magnetite (Fe3O4) (Fd-3m) by AM05 → net magnetization 0.57 μ_B/atom [experiment: saturation moment per atom 0.6 μB (spinel, from saturation magnetisation)]
kagome Fe3Sn2 (R-3m, rhombohedral) by r2SCAN meta-GGA → net magnetization 1.49 μ_B/atom [experiment: net moment 1.26 μB/atom (roughly, at 5 K, by magnetometry, on a single crystal)]
dinickel phosphide (P-62m, hexagonal) by PBE+U → net magnetization 0.12 μ_B/atom
Ca3Fe2Si3O12 (Ia-3d, cubic) by PBE0 (remark: in its own antiferromagnetic order) → net magnetization 0.00 μ_B/atom